Formula	Symmetry	System	lab value	Method	Remark	Result
Bi1 Cl1 Se1	Pnma	-	-	HSE06+D3	-	net spin moment 0.00 μB per atom
Cs1 Sn6 Te8	P3̄	-	-	G₀W₀@r²SCAN	-	band narrowing at EF from r2SCAN to G0W0 -3 %; width of the occupied bands in r²SCAN-based single-shot GW 4.87 eV; Fermi-level renormalisation factor Z from single-shot GW on r²SCAN 0.689
Mg2Co5B4	Pbam	-	-	r²SCAN, quasi-harmonic to first order	-	αV/3 at room temperature (r2SCAN) 9.2 ppm/K; r²SCAN mean coefficient of linear thermal expansion (CLTE) between 300 and 1000 K 10.9 ppm/K; average Grüneisen parameter at room temperature (r2SCAN) 1.59; thermal pressure coefficient αK_T at room temperature calculated with r²SCAN 5.53 MPa/K
IrCuAl2	Fm-3m	-	-	DFT-r2SCAN	-	crystallographic density Dx 9.66 g/cm³; energy relative to the most stable decomposition products 85 meV per atom; E_coh 5.19 eV atom⁻¹; density of states at the Fermi level 0.34 per eV per atom
Gd3InO6	Ia-3	-	-	r²SCAN+rVV10	-	shear modulus 53 GPa; Young's modulus E 143 GPa
Ag2 Ge1 S3	Cmc2₁	-	optical gap 2.04 eV (extrapolated as for an indirect gap, at an unstated temperature, by diffuse reflectance, on a polycrystalline sample)	DFT-HSE06	-	computed band gap Eg 1.64 eV
Cu1 Ni3 O4	Cmmm	-	-	r²SCAN+U, quasi-harmonic to first order	-	r2SCAN+U mean linear CTE at room temperature 10.2 ppm/K; mean linear thermal expansion coefficient from 300 to 1000 K calculated with r2SCAN+U 11.7 ppm/K; thermodynamic Grüneisen parameter at room temperature from r2SCAN with a Hubbard U correction 1.57; isochoric thermal pressure coefficient γV at room temperature from r2SCAN with a Hubbard U correction 5.71 MPa/K
Ba7 N6 Ti1	Pbcn	-	-	AMSET (on r²SCAN's bands)	-	electron mobility in the photodiode 12.1 cm² V⁻¹ s⁻¹; μh (photodiode) 2.2 cm² V⁻¹ s⁻¹
Mg2 Sn1 Zr1	P4/nmm	-	-	r²SCAN, for the best-conducting or the mean polarisation	above a zero of ε1 at 1.10 eV that is too damped to count	lowest plasmon energy (best-conducting or mean polarization) 14.12 eV
Ac3 Cu2 Pt7	R3̄m	-	-	DFT-r2SCAN	-	ΔEf -0.92 eV atom⁻¹
SbS	P-3m1	(0001) surface	-	r²SCAN+rVV10	-	surface formation energy 0.15 J m-2
Co1 O5 Ru1 Sr1	P2₁/c	-	-	DFT-r2SCAN	-	TDDFT reflectance at 58.4 nm 6.3 %; TDDFT reflectance at 30.4 nm 1.62 %; TD-DFT optical penetration depth δp at λ = 58.4 nm 8.7 nm; TD-DFT optical penetration depth δp at λ = 30.4 nm 15.2 nm
(110)-oriented Sc1 Te8 Zr4 surface	C2/m	-	-	DFT-r2SCAN	-	workfunction 4.51 eV
zinc-blende AlP	-	-	linear thermal expansion coefficient 4.5 10⁻⁶/K (300 K)	r²SCAN, quasi-harmonic to first order	-	r²SCAN linear thermal expansion coefficient αc at room temperature 3.5 ppm/K
Mg6 O8 Ti1	Fm3̄m	-	-	DFT-r2SCAN	-	B0 148 GPa
Ir2 Sc3	P3̄m1	-	-	DFT-r2SCAN	-	ΔEf -0.93 eV atom⁻¹
Ba2ZnO2I2	C2/m	-	-	HSEsol	-	atomic volume 26.8 Å^3/atom
MgSn2O5	Cmcm	-	-	Boltzmann equation in the hybrid HSE06	-	κC/(κP + κC) at room temperature (phonon BTE, HSE06) 3.00 %; highest-to-lowest directional ratio of lattice thermal conductivity κl at room temperature obtained by solving the BTE with HSE06 1.26; phonon thermal conductivity κph at room temperature in the direction of poorest heat conduction, calculated with HSE06 9.70 W m-1 K-1; average phonon broadening relative to mode frequency at room temperature from the BTE with the HSE06 hybrid functional 2.40 %; HSE06-BTE ⟨κl⟩ at room temperature 11.01 W m-1 K-1
(201̄)-oriented Cu2 Te4 Tl2 Zr1 surface	C2/m	-	-	DFT-r2SCAN	-	surface formation energy 0.18 J m-2
Sr2CeO4	Pbam	-	-	HSE06, with r²SCAN's spin-orbit correction	-	computed photodiode band gap 4.08 eV
rock-salt HfC	Fm3̄m	-	-	G₀W₀@r²SCAN	-	inelastic lifetime τ of 2 eV electrons in the G0W0 approximation 16.7 fs; G0W0 electron inelastic mean free path at 2 eV 18.0 nm; G0W0 electron inelastic mean free path at 5 eV 4.1 nm; G0W0 quasiparticle lifetime of holes 2 eV below the Fermi level 14.4 fs; inelastic mean free path (IMFP) of 2 eV holes from G₀W₀ 8.2 nm
In1 Sb2 Te1	P3̄m1	-	-	r²SCAN+rVV10	-	shear modulus 16 GPa; Young's modulus E 39 GPa
(101̄0)-oriented Mo1 Ru3 surface	P6₃/mmc	-	-	DFT-r2SCAN	-	surface formation energy 2.73 J m-2
Ca2 Cl2 Te1	R3̄m	-	-	HSE06+D3	-	atomic volume 28.2 Å^3/atom